First-principles data

We ran SCAN on Hf2Zn [I4/mmm] and found that its calculated Eg is 0.00 eV.
When Sc4RuCo [I422] is calculated with DFT-HSE06, the electronic density of states near the Fermi level (within about 0.4 eV) is 0.706 states/eV per atom.
We ran HSE12s on Fr2ZnCdAs2 [P-6m2] (1 + 1 superlattice) and found that its VRH shear modulus G is 16.72 GPa, its isotropic Young's modulus in the Voigt–Reuss–Hill (VRH) scheme is 41.86 GPa, its elastic stiffness c11 is 70.48 GPa, its elastic stiffness c12 is 28.54 GPa, its elastic stiffness c13 is 6.87 GPa and its elastic stiffness c33 is 42.68 GPa.
When RbScSeS [Pm] (1/1 superlattice) is calculated with DFT-r2SCAN, the me* is 0.78 m_0.
We ran DFT-r2SCAN on Ir3SiGe [P2/m] (1/1 superlattice) and found that its Si–neighbour distance averaged over the 8 closest atoms is 2.510 Å and its Ge–neighbour distance averaged over the 8 closest atoms is 2.537 Å.
When MgZrCo2Ni2 [P-4m2] (2/2 superlattice) is calculated with HLE17, the magnetization M is 0.36 μB/atom.
When HfTiCr4 [Pmma] (2/2 superlattice) is calculated with DFT-HSE06, the E_f is 0.66 eV atom⁻¹.
We ran DFT-r2SCAN on Y2SnGe [Amm2] (3/3 superlattice) and found that its electronic density of states near the Fermi level (within about 0.4 eV) is 0.494 states/eV per atom.
We ran DFT-PBEsol on AgAlGaS3Br [Cm] (1/1 superlattice) and found that its V/N is 23.1 Å3/atom.
When TaNb2Ge2 [P4/mbm] is calculated with PET-MAD-S 1.6 (machine-learned potential), the compression modulus is 165 GPa.
When CdTiAlGa [Pmm2] (2/2 superlattice) is calculated with DFT-PBEsol, the electronic density of states near the Fermi level (within about 0.4 eV) is 0.388 states/eV per atom, the νH is 0.249, the speed of sound (longitudinal, polycrystalline) is 5.414 km/s, the isotropic aggregate VS is 3.129 km/s and the Debye temperature derived from elastic moduli is 406.9 K.
We ran PET-OMAD-S (machine-learned potential) on Sr2Ag2Pd2ZnGe3 [P2] (2/2 superlattice) and found that its VRH shear modulus G is 25.25 GPa, its isotropic Young's modulus in the Voigt–Reuss–Hill (VRH) scheme is 68.19 GPa, its νH is 0.350, its speed of sound (longitudinal, polycrystalline) is 3.868 km/s, its isotropic aggregate VS is 1.857 km/s and its Debye temperature derived from elastic moduli is 228.5 K.
When TaNbAl6 [P4/nmm] (2/2 superlattice) is calculated with WC, the calculated Eg is 0.00 eV.
We ran TM on Cu2GeSe3 [Cc] (remark: doubtful: it includes the strain energy of another functional's geometry) and found that its E_f is -0.15 eV atom⁻¹. Measurements on it find a formation enthalpy of -170 kJ/mol, or -0.3 eV per atom (at 298 K, by electromotive force measurements).
When Pt5Pb [Cmmm] is calculated with DFT-r2SCAN, the electronic density of states near the Fermi level (within about 0.4 eV) is 0.793 states/eV per atom.
We ran DFT-r2SCAN on Hf2O [P-3m1] and found that its crystallographic density Dx is 13.62 g/cm3, its average nearest-neighbour interatomic distance is 2.298 Å, its cell length a is 3.197 Å, its lattice parameter c is 5.137 Å and its Hf–neighbour distance averaged over the 3 closest atoms is 2.298 Å.
We ran SevenNet-0 (machine-learned potential) on Nb3Zn [Pm-3n] and found that its compression modulus is 153 GPa.
We ran optPBE-vdW on DyCuOTe [P4/nmm] and found that its electronic density of states near the Fermi level (within about 0.4 eV) is 1.325 states/eV per atom, its electron spin polarization in an energy window around EF is -87.94 % and its max. atomic spin moment ms is 4.666 Bohr magnetons.
When a sheet of Ga2TeSe (180°-twisted bilayer, Se-on-Ga stacking) is calculated with rev-vdW-DF2 (remark: doubtful), the E_vac − E_CBM is 4.18 eV.
When Rh2PtTi2Al2 [P21/m] (2/2 superlattice) is calculated with DFT-HSE06, the mh* (harmonic average over directions) is 1.440 m_0.
We ran DFT-PBEsol on Y2FeAg [P4/mmm] and found that its V/N is 20.2 Å3/atom.
When HfZrB4 [P6/mmm] (2/2 superlattice) is calculated with DFT-PBEsol, the electronic density of states near the Fermi level (within about 0.4 eV) is 0.096 states/eV per atom, the VRH shear modulus G is 249.4 GPa, the isotropic Young's modulus in the Voigt–Reuss–Hill (VRH) scheme is 564.9 GPa, the elastic stiffness c11 is 606.0 GPa, the elastic stiffness c12 is 60.52 GPa and the elastic stiffness c13 is 129.2 GPa. As measured, HfZrB4 (alloy, P6/mmm) has a Young's modulus of 528.2 GPa (98% dense, micro-indentation).
When Ag2AlGaO4 [R-3m] (1/1 superlattice) is calculated with MACE-MPA-0 (machine-learned potential), the E_f is -1.73 eV atom⁻¹.
When TiFe2Ga [P4/mmm] is calculated with DFT (LDA) (remark: doubtful), the electron spin polarization in an energy window around EF is -35.82 %.